First-principles data

* Li3CeBi2 in #164, ε_biax = -0.75% in the (10-10) plane: HISS cell volume per atom 24 Å³/atom; vs experiment: unstrained Li3CeBi2 (P-3m1): volume 23.63 Å³/atom (200 K, diffraction)
* wurtzite ZnTe: Stillinger-Weber (force field) cell volume per atom 28 Å³/atom; vs experiment: volume 27.59 Å³/atom (diffraction)
* In2SnSe in I-42d: GGA-PBEsol cell volume per atom 33 Å³/atom
* Zn2SnSeS3 in #8: HSE cell volume per atom 24 Å³/atom
* MgCdSe2 in #8: GGA-PBEsol cell volume per atom 27 Å³/atom
* ZrTaSnS6 in #156, pressurized to 3 GPa: r2SCAN+D3(BJ) cell volume per atom 20 Å³/atom
* In2AsSb in #115: GGA-PBEsol cell volume per atom 31 Å³/atom
* CdHg5Se2Te4 in #8, pressurized to 3 GPa: HSE cell volume per atom 31 Å³/atom